Computed values

DFT-PBEsol gives rhombohedral YTlSe2 (space group R-3m, rhombohedral) a volume of 27.7 Å³/atom.
PET-OMat-S (machine-learned potential) gives tetragonal titanium hydride (TiH2) (space group P42/mnm, tetragonal) (remark: doubtful: it relaxed to a cell whose proportions differ from the given one's by over 8%) an energy relative to the fluorite structure of 229.4 meV/atom.
GW (G₀W₀@PBE) predicts that zinc-blende ZnS (space group F-43m) has a calculated smallest direct gap of 3.387 eV. In the lab, it shows a band gap of 3.8 eV (sphalerite, p-type).
GFN1-xTB (tight binding) predicts that cubic titanium dioxide (space group Fm-3m, cubic) has an energy relative to the anatase structure of 298.4 meV/atom.
DFT-PBEsol gives ceria (cerium dioxide) (space group Fm-3m, cubic) (remark: doubtful) an electron effective mass of 3.15 m_e.
DFT-PBE gives HfTaNb2N4 (space group P-6m2) a volume of 11.1 Å³/atom.
DFT (LDA) gives cubic Li2PdSb (space group F-43m, cubic) (remark: without LO-TO splitting) a highest zone-center phonon of 374 cm-1.
DFT-PBEsol gives 2H-silicon (biaxial ε∥ = +1.5%, (10-10) plane) a shear modulus (Hill average) of 60.37 GPa, a Young's modulus (Hill average) of 146.3 GPa, an energy relative to the unstrained cell of 5.852 meV/atom, a mean in-plane stress, positive in tension of 3.067 GPa, a Poisson's ratio (Hill average) of 0.211 and a longitudinal speed of sound in a polycrystal of 8.508 km/s. As measured, unstrained Si (Fd-3m) has a shear modulus of 64.1 GPa, a Young's modulus of 169 GPa (single crystal, bulk crystal) and a Poisson's ratio of 0.22 (polycrystal, polysilicon). As measured, unstrained Si (diamond structure, Fd-3m) has a longitudinal speed of sound of 8433 m/s.
DFT-PBE gives monoclinic tin dioxide (SnO2) (space group Cc, monoclinic) a calculated band gap of 2.27 eV. In experiments on SnO2 (tetragonal), the band gap is 3.6 eV (bulk value).
DFT-PBE gives perovskite KTO a volume of 12.8 Å³/atom. Experiment gives it a volume of 12.69 Å³/atom (298 K, diffraction).
PET-OMAD-S (machine-learned potential) gives cubic TiPtSi (space group F-43m, cubic) (remark: without LO-TO splitting) a highest zone-center phonon of 301 cm-1.
DFT-PBEsol gives CsCl-type MgY ([110] axis strained uniaxially by +0.8%) a volume of 26.6 Å³/atom. Experiment gives unstrained MgY (Pm-3m) a volume of 27.20 Å³/atom (diffraction).
r2SCAN+SOC predicts that MoVC2 (space group R3m) has a volume of 12.0 Å³/atom.
DFT-PBE gives cubic tantalum carbide a density of states within about 0.2 eV of the Fermi level of 0.321 states/eV per atom, a mean Fermi velocity of 9.432 10⁵ m/s, a shear modulus (Hill average) of 218.8 GPa, a Young's modulus (Hill average) of 536.5 GPa, an elastic constant C11 of 720.4 GPa and an elastic constant C12 of 129.7 GPa. In the lab, it shows a shear modulus of 221 GPa, a Young's modulus of 550 GPa, a C11 of 595 GPa (B1, single crystal, ultrasonics) and a C12 of 150 GPa (B1, single crystal, neutron data).
DFT (r2SCAN) gives trigonal Zr4Al2CN (space group P-3m1, trigonal) a bulk modulus of 139 GPa.
PET-OMat-S (machine-learned potential) predicts that B1 lanthanum monosulfide (biaxial ε∥ = -1.6%, (001) plane) (remark: without LO-TO splitting) has a highest zone-center phonon of 273 cm-1.
DFT-PBEsol predicts that tetragonal Al4AsP3 (space group P-4m2, tetragonal) has a transverse speed of sound in a polycrystal of 4.030 km/s and an elastic Debye temperature of 483.8 K.
GLLB-SC gives rhombohedral calcium cyanamide (CaCN2) (space group R-3m, rhombohedral) an electron effective mass of 0.61 m_e.
DFT-PBEsol gives tetragonal AlBAs2 (space group P-4m2, tetragonal) ([100] axis strained uniaxially by -0.5%) a calculated smallest direct gap of 0.545 eV.
DFT-PBE predicts that Ge3C (space group P-4m2) (remark: without LO-TO splitting) has a highest zone-center phonon of 540 cm-1.
LAK predicts that trigonal CaAl2C2 (space group P-3m1, trigonal) has a formation energy of -0.34 eV/atom.
DFT-PBEsol predicts that AuInSb (space group P4/nmm) has a formation energy of -0.10 eV/atom.
DFT-PBEsol gives cubic Co3NiSi8 (space group Pm-3m, cubic) a density of 5.065 g/cm³, a mean distance to the nearest neighbour of 2.301 Å, a lattice constant a of 5.323 Å, a mean distance from Co to its 8 nearest neighbours of 2.299 Å and a mean distance from Ni to its 8 nearest neighbours of 2.323 Å.
PET-OMAD-S (machine-learned potential) gives YGa2 (space group P6/mmm) a volume of 20.2 Å³/atom. Experimentally, it has a volume of 21.10 Å³/atom (diffraction).
DFT (LDA) predicts that cubic Hg3PbF8 (space group Pm-3m, cubic) has a volume of 14.1 Å³/atom.
DFT-PBE predicts that tetragonal NbAgCuAl (space group P4mm, tetragonal) has a density of states within about 0.2 eV of the Fermi level of 0.313 states/eV per atom and a mean Fermi velocity of 6.197 10⁵ m/s.
DFT-PBEsol gives cubic dicalcium plumbide (Ca2Pb) (space group Fm-3m, cubic) a bulk modulus of 31 GPa.
SevenNet-l3i5 (machine-learned potential) gives trigonal HfTiCN (space group P3m1, trigonal) a bulk modulus of 248 GPa.
DFT-PBEsol predicts that SrH2 (space group Fm-3m) has an electron effective mass of 0.47 m_e.
DFT-PBEsol gives L21 TiCu2Al a bulk modulus of 148 GPa.
DFT-PBEsol predicts that tetragonal rhodium diselenide (RhSe2) (space group P42/mnm, tetragonal) (remark: without LO-TO splitting) has a highest zone-center phonon of 260 cm-1.
RPBE gives tetragonal Sn2GeSi (space group P-4m2, tetragonal) a bulk modulus of 46 GPa.